First-principles data

At the PET-MAD-S 1.6 (machine-learned potential) level, LiTl [Fd-3m] shows a V/N of 21.9 Å³/atom. Experiment gives LiTl (Pm-3m) a volume of 20.27 Å³/atom (diffraction).

According to PET-OMat-S (machine-learned potential), Rh$_3$Te$_8$ [R-3] (-0.75% uniaxial strain parallel to [1-100]) has a V/N of 25.1 Å³/atom.